We ran r²SCAN on Al4MnZnSe8 (space group C2) and found that its shear modulus of elasticity is 24.2 GPa, its Young modulus is 61.0 GPa, its Poisson's ratio is 0.26, its ρ is 4.14 g/cc, its bulk modulus is 41.8 GPa and its universal anisotropy is 0.91.
We ran r²SCAN on MgPtB2O6 (space group R-3) and found that its shear modulus of elasticity is 91.6 GPa, its Young modulus is 232 GPa, its Poisson's ratio is 0.27, its ρ is 6.07 g/cc, its bulk modulus is 157 GPa and its universal anisotropy is 1.0.
When Sn(NH2)2F2 (space group C2/m) is calculated with r2SCAN+rVV10, the shear modulus of elasticity is 17.8 GPa, the Young modulus is 47.2 GPa, the Poisson's ratio is 0.32, the ρ is 3.79 g/cc, the bulk modulus is 36.7 GPa and the universal anisotropy is 10.
We ran r²SCAN on Sc2ON (space group C2/c) and found that its shear modulus of elasticity is 147 GPa, its Young modulus is 355 GPa, its Poisson's ratio is 0.21, its ρ is 4.46 g/cc, its bulk modulus is 200 GPa and its universal anisotropy is 0.02.
When Mn2Y5Te2 (space group Cmcm) is calculated with r2SCAN+rVV10, the shear modulus of elasticity is 34.9 GPa, the Young modulus is 87.7 GPa, the Poisson's ratio is 0.26, the ρ is 5.67 g/cc, the bulk modulus is 59.8 GPa and the universal anisotropy is 0.16.
We ran r2SCAN+rVV10 on SnHgAg2Te2Se2 (space group C2) and found that its shear modulus of elasticity is 12.1 GPa, its Young modulus is 32.7 GPa, its Poisson's ratio is 0.35, its ρ is 6.52 g/cc, its bulk modulus is 36.3 GPa and its universal anisotropy is 1.3.
We ran r²SCAN on Tl5Pr3 (space group Cmcm) and found that its shear modulus of elasticity is 24.0 GPa, its Young modulus is 63.1 GPa, its Poisson's ratio is 0.31, its ρ is 10.3 g/cc, its bulk modulus is 56.5 GPa and its universal anisotropy is 0.09.
We ran r2SCAN+rVV10 on Pd3CaSr2Sb4 (space group P-4m2) and found that its shear modulus of elasticity is 17.6 GPa, its Young modulus is 48.7 GPa, its Poisson's ratio is 0.38, its ρ is 6.72 g/cc, its bulk modulus is 69.7 GPa and its universal anisotropy is 0.33.
When BaMgGeS4 (space group P21/m) is calculated with r2SCAN+rVV10, the shear modulus of elasticity is 21.0 GPa, the Young modulus is 53.3 GPa, the Poisson's ratio is 0.27, the ρ is 3.57 g/cc, the bulk modulus is 37.3 GPa and the universal anisotropy is 0.84.
When V6O5F19 (space group P1) is calculated with r2SCAN+U+rVV10, the shear modulus of elasticity is 25.6 GPa, the Young modulus is 59.9 GPa, the Poisson's ratio is 0.17, the ρ is 3.48 g/cc, the bulk modulus is 25.4 GPa and the universal anisotropy is 1.3.
We ran r²SCAN on Sn2CoZr2 (space group C2/m) and found that its shear modulus of elasticity is 57.9 GPa, its Young modulus is 149 GPa, its Poisson's ratio is 0.28, its ρ is 7.89 g/cc, its bulk modulus is 113 GPa and its universal anisotropy is 0.59.
When LaYBi (space group P4/nmm) is calculated with r2SCAN+rVV10, the shear modulus of elasticity is 28.5 GPa, the Young modulus is 73.0 GPa, the Poisson's ratio is 0.28, the ρ is 7.47 g/cc, the bulk modulus is 55.9 GPa and the universal anisotropy is 0.38.
We ran r2SCAN+rVV10 on Ba6Bi4O (space group P4/mnc) and found that its shear modulus of elasticity is 19.3 GPa, its Young modulus is 47.3 GPa, its Poisson's ratio is 0.22, its ρ is 6.50 g/cc, its bulk modulus is 28.6 GPa and its universal anisotropy is 0.06.
When V2CaO5 (space group Pmmn) is calculated with r2SCAN+U, the shear modulus of elasticity is 48.9 GPa, the Young modulus is 122 GPa, the Poisson's ratio is 0.25, the ρ is 3.69 g/cc, the bulk modulus is 70.4 GPa and the universal anisotropy is 1.1.
When Y4BiSb2Se (space group P2/m) is calculated with r2SCAN+rVV10, the shear modulus of elasticity is 42.4 GPa, the Young modulus is 105 GPa, the Poisson's ratio is 0.24, the ρ is 6.45 g/cc, the bulk modulus is 67.7 GPa and the universal anisotropy is 1.0.
When FeMnB2 (space group P21/m) is calculated with r²SCAN, the shear modulus of elasticity is 183 GPa, the Young modulus is 437 GPa, the Poisson's ratio is 0.19, the ρ is 6.67 g/cc, the bulk modulus is 234 GPa and the universal anisotropy is 0.13.
We ran r²SCAN on ordered IrGe0.5Si0.5 (space group P21/c) and found that its shear modulus of elasticity is 84.3 GPa, its Young modulus is 223 GPa, its Poisson's ratio is 0.32, its ρ is 13.6 g/cc, its bulk modulus is 199 GPa and its universal anisotropy is 0.77.
We ran r²SCAN on HfTi6Sn4 (space group R-3m) and found that its shear modulus of elasticity is 45.0 GPa, its Young modulus is 119 GPa, its Poisson's ratio is 0.32, its ρ is 7.33 g/cc, its bulk modulus is 109 GPa and its universal anisotropy is 2.1.
When USr2Tl3Te6 (space group C2/m) is calculated with r2SCAN+rVV10, the shear modulus of elasticity is 15.9 GPa, the Young modulus is 40.3 GPa, the Poisson's ratio is 0.27, the ρ is 6.79 g/cc, the bulk modulus is 28.9 GPa and the universal anisotropy is 1.6.
When Al3Ni2La3 (space group Cmcm) is calculated with r²SCAN, the shear modulus of elasticity is 13.7 GPa, the Young modulus is 37.9 GPa, the Poisson's ratio is 0.38, the ρ is 5.64 g/cc, the bulk modulus is 45.9 GPa and the universal anisotropy is 5.9.
When ReCsF6 (space group R-3) is calculated with r²SCAN, the shear modulus of elasticity is 6.1 GPa, the Young modulus is 16.0 GPa, the Poisson's ratio is 0.31, the ρ is 5.01 g/cc, the bulk modulus is 14.3 GPa and the universal anisotropy is 3.4.
When Zn2Mg3Ca4 (space group C2/m) is calculated with r²SCAN, the shear modulus of elasticity is 10.1 GPa, the Young modulus is 26.8 GPa, the Poisson's ratio is 0.32, the ρ is 2.35 g/cc, the bulk modulus is 23.0 GPa and the universal anisotropy is 13.
We ran r²SCAN on Sr3Y(BO3)3 (space group R-3) and found that its shear modulus of elasticity is 40.4 GPa, its Young modulus is 98.8 GPa, its Poisson's ratio is 0.22, its ρ is 4.23 g/cc, its bulk modulus is 59.5 GPa and its universal anisotropy is 0.52.
We ran r²SCAN on hexagonal FeGe (space group P6/mmm) and found that its shear modulus of elasticity is 65.0 GPa, its Young modulus is 165 GPa, its Poisson's ratio is 0.26, its ρ is 7.27 g/cc, its bulk modulus is 116 GPa and its universal anisotropy is 0.45. As measured, it has a bulk modulus of 135 GPa (hexagonal kagome parent cell, single crystal, high-pressure single-crystal XRD).
When ordered Zr3In0.75Ga0.25 (space group P4/mmm) is calculated with r²SCAN, the shear modulus of elasticity is 55.1 GPa, the Young modulus is 140 GPa, the Poisson's ratio is 0.27, the ρ is 7.18 g/cc, the bulk modulus is 101 GPa and the universal anisotropy is 0.74.
We ran r²SCAN on Mg4Pd2Zn (space group P4/mmm) and found that its shear modulus of elasticity is 27.2 GPa, its Young modulus is 72.5 GPa, its Poisson's ratio is 0.33, its ρ is 4.91 g/cc, its bulk modulus is 71.6 GPa and its universal anisotropy is 0.92.
We ran r2SCAN+U+rVV10 on Bi3Mn4O12(NO3) (space group P312) and found that its shear modulus of elasticity is 40.8 GPa, its Young modulus is 108 GPa, its Poisson's ratio is 0.32, its ρ is 6.58 g/cc, its bulk modulus is 93.4 GPa and its universal anisotropy is 2.3.
When MgTi2P3O12 (space group R-3c) is calculated with r2SCAN+U, the shear modulus of elasticity is 65.3 GPa, the Young modulus is 169 GPa, the Poisson's ratio is 0.29, the ρ is 3.07 g/cc, the bulk modulus is 134 GPa and the universal anisotropy is 0.09.
When V2AuAl (space group P4/mmm) is calculated with r²SCAN, the shear modulus of elasticity is 48.1 GPa, the Young modulus is 130 GPa, the Poisson's ratio is 0.35, the ρ is 9.04 g/cc, the bulk modulus is 144 GPa and the universal anisotropy is 28.
We ran r²SCAN on AuPt6Mo (space group P4/mmm) and found that its shear modulus of elasticity is 77.8 GPa, its Young modulus is 212 GPa, its Poisson's ratio is 0.36, its ρ is 19.6 g/cc, its bulk modulus is 254 GPa and its universal anisotropy is 0.28.
When C14H12O8S4 (space group P-1) is calculated with r2SCAN+rVV10, the shear modulus of elasticity is 7.1 GPa, the Young modulus is 18.2 GPa, the Poisson's ratio is 0.28, the ρ is 1.76 g/cc, the bulk modulus is 11.8 GPa and the universal anisotropy is 4.0.
When RhSm3 (space group Pnma) is calculated with r²SCAN, the shear modulus of elasticity is 11.9 GPa, the Young modulus is 33.0 GPa, the Poisson's ratio is 0.39, the ρ is 8.07 g/cc, the bulk modulus is 49.7 GPa and the universal anisotropy is 11.